Simulation summary

GGA-PBEsol gives Re4LaGe2 (space group Pnnm, no. 58) a bulk modulus B of 220 GPa.
HSE06 with spin-orbit coupling gives Hf3Ni2S6 (space group P31m, no. 157) a calculated band gap E_g of 0.85 eV.
HSE gives Zn3Mg2TeS4 (space group P1, no. 1) a calculated band gap E_g of 3.33 eV.
r²SCAN predicts that the (40-41) surface of Zr15WO9N16 (space group R3) has a γ_surf of 1.28 J/m2.
r²SCAN gives Nb2BaO6 (space group P-3, no. 147) a calculated band gap E_g of 4.28 eV. Experimentally, Nb2BaO6 (C2221) has a band gap of 3.84 eV (powder, diffuse reflectance).
r²SCAN predicts that HgBa2TeO6 (space group C2/m, no. 12) (remark: no self-trapped carrier was found) has an energy gain on self-trapping of an excess electron of 0.00 eV.
r²SCAN predicts that the (110) surface of Y2GeO5 (space group C2/c) has a γ_surf of 1.10 J/m2.
r2SCAN+rVV10 predicts that Rb3S2H3Se (space group P2_1/m, no. 11) has a mean atomic volume of 26.4 A^3/atom.
r²SCAN predicts that AlAuPd2(001) (space group P4/mmm, no. 123) (another cut) has a γ_surf of 1.40 J/m2.
HSE gives Zn25Sr12Tl2O39 (space group P1, no. 1) (no spin) a ΔH_f of -1.80 eV/atom.
r2SCAN+rVV10 predicts that Sr4Te3 (space group R-3m, no. 166) has a ΔH_f of -1.69 eV/atom.
r²SCAN gives Mo3Ge2Si4(001) (space group Immm, no. 71) a WF of 4.51 eV.